Calculated properties

Cr2ZrN3 (space group P-3m1), with the lattice vectors of ZrTi2N3 by optB86b-vdW => magnetic moment per atom 0.84 μ_B/atom
WC-type MoP, +0.8% axial strain in the [11-20] direction by PET-MAD-S 1.6 (machine-learned potential) => volume 14.5 Å^3/atom [expt.: unstrained MoP (P-6m2): volume = 14.35 Å³/atom (diffraction)]
ZrTi3NbN5 (space group I4mm) by LAK => D(E) averaged from about 0.2 eV below to about 0.2 eV above E_F 0.371 states/eV per atom
L12 Co3Ti (space group Pm-3m) by r²SCAN (remark: doubtful) => volume 11.5 Å^3/atom [expt.: volume = 11.38 Å³/atom (diffraction)]
ordered Ba0.5Ca0.5ZrO3 (space group P4/mmm) by HSE06@PBE => calculated direct gap E_g,dir 5.481 eV
Cu2NiCo (space group P3m1) by EAM (force field) => Hill-averaged shear modulus G_H 60.43 GPa, aggregate Young's modulus Y (VRH) 158.8 GPa, C11 244.6 GPa, C12 120.5 GPa, C13 71.76 GPa, C33 263.2 GPa
MnMgTe2 (space group P-4m2) by r²SCAN (remark: not the ground state; doubtful: it includes the strain energy of another functional's geometry) => heat of formation -0.81 eV atom⁻¹
PdO (space group Fm-3m) by PBEsol => volume 11.1 Å^3/atom [expt.: PdO (P42/mmc): volume = 12.23 Å³/atom (diffraction)]
TlAuCl4 (space group C2/m) by vdW-DF-C09 (remark: doubtful) => D(E) averaged from about 0.2 eV below to about 0.2 eV above E_F 0.229 states/eV per atom
AlIn2As3 (space group I-4m2) by PBE+D3(BJ) => K_0 59 GPa
MgEu (space group Pm-3m), -2% uniaxial strain along [001] by PBE => volume 31.8 Å^3/atom
Hf3VS8 (space group P-3m1), +2% biaxial strain in the (0001) plane by MS2 => magnetic moment per atom 0.08 μ_B/atom
Al6GaAs6Sb (space group R3m) by PBE => length of lattice vector a 4.106 Å, length of lattice vector c 70.40 Å, mass density 3.891 g/cm³, mean NN distance 2.494 Å, shortest bond length from Al to its first coordination sphere 2.482 Å, longest Al–X distance (X = first-shell neighbor) 2.596 Å
ordered PtNiGa1.5Al1.5 (space group Pm), -1.5% isotropic strain within the (001) plane by RPBE => D(E) averaged from about 0.2 eV below to about 0.2 eV above E_F 0.234 states/eV per atom, strain-induced change in total energy 5.446 meV/atom, average in-plane stress (tensile positive) -3.849 GPa
BiLi2PO6 (space group R3) by MACE-MPA-0 (machine-learned potential) => C44 6.30 GPa, Poisson's ratio (Voigt–Reuss–Hill average) 0.315
InGaAl2Sb4 (space group P-4m2), -1% uniaxial strain along [110] by HSE06@PBE => calculated VBM–CBM gap 0.90 eV
C14 Fe2Hf (space group P63/mmc), +0.75% axial strain in the [0001] direction by PBE => mean lateral strain ε_lat -0.198 %
NiCoIrSi6 (space group Imm2) by SevenNet-l3i5 (machine-learned potential) => Hill-averaged shear modulus G_H 23.14 GPa, aggregate Young's modulus Y (VRH) 66.11 GPa, Poisson's ratio (Voigt–Reuss–Hill average) 0.428, v_L (polycrystal) 5.385 km/s, v_t (polycrystal) 1.906 km/s, Debye temperature (elastic) 268.5 K
cubic perovskite ZnRbF3 by HSE06@PBE => calculated direct gap E_g,dir 7.509 eV
SrSi6N8 (space group Imm2) by PBE0@PBE => calculated direct gap E_g,dir 5.570 eV
ordered Cd0.5Zn0.5Se0.5Te0.5 (space group P3m1), +1.6% axial strain in the [11-20] direction by Stillinger-Weber (force field) => lowest optical phonon frequency at Γ (imaginary shown as negative) 68.52 1/cm
Ni2CoGe6 (space group I4/mmm), with the lattice vectors of CoNi2Si6 by r²SCAN+rVV10 => D(E) averaged from about 0.2 eV below to about 0.2 eV above E_F 0.194 states/eV per atom
ordered LiCl0.5Br0.5 (space group P3m1), +1% isotropic strain within the (0001) plane by PBEsol (remark: without LO-TO splitting) => highest phonon wavenumber at q = 0 (without LO–TO splitting) 360 1/cm
tetragonal TiBaO3 (space group P4mm), +2% isotropic strain within the (110) plane by GW (G0W0 from PBE) => calculated VBM–CBM gap 3.26 eV [expt.: unstrained TiBaO3 (P4mm): band gap = 3.3 eV]
Co2NiIn (space group I4/mmm) by PBEsol => D(E) averaged from about 0.2 eV below to about 0.2 eV above E_F 1.324 states/eV per atom, average Fermi velocity 2.198 10⁵ m/s, spin polarisation of the electronic states near the Fermi level -73.18 %, maximum local spin moment 1.333 Bohr magnetons, isotropically averaged Drude plasma energy 5.317 eV, Drude ħω_p (ab-plane component) 5.073 eV
ordered In0.5GaAl0.5O3 (space group Cm), +2% isotropic strain within the (010) plane by revPBE+D3(BJ) (remark: doubtful) => m_h* (harmonic average over directions) 4.713 m₀
NbTa2HfSi4 (space group Pmm2) by LDA => mass density 9.820 g/cm³, mean NN distance 2.636 Å, length of lattice vector a 3.324 Å, lattice parameter b 7.937 Å, length of lattice vector c 4.779 Å, average distance from the Nb site to its 12 nearest neighbors 2.860 Å
MoSiAs (space group P4/nmm) by PET-OMAD-S (machine-learned potential) => C44 85.60 GPa, Poisson's ratio (Voigt–Reuss–Hill average) 0.317, v_L (polycrystal) 5.858 km/s, v_t (polycrystal) 3.032 km/s, Debye temperature (elastic) 409.1 K
FeB2 (space group Pnma), +1% biaxial strain in the (010) plane by r²SCAN (remark: without LO-TO splitting) => highest phonon wavenumber at q = 0 (without LO–TO splitting) 950 1/cm
MgCd4Zn3O8 (space group Pm), -1.2% uniaxial strain along [001] by HSE06@PBE => calculated direct gap E_g,dir 1.809 eV
MgSnAs2 (space group R3m) by PBEsol (remark: doubtful: the k-mesh, or the interpolation on it, may be too coarse) => D(E) averaged from about 0.2 eV below to about 0.2 eV above E_F 0.075 states/eV per atom
Ga5AlSe6, sheet, under an in-plane biaxial strain of -0.75% by PET-MAD-S 1.6+D3(BJ) (machine-learned potential) => strain-induced change in total energy 1.098 meV/atom, mean in-plane 2D stress (positive = tensile) -0.784 N/m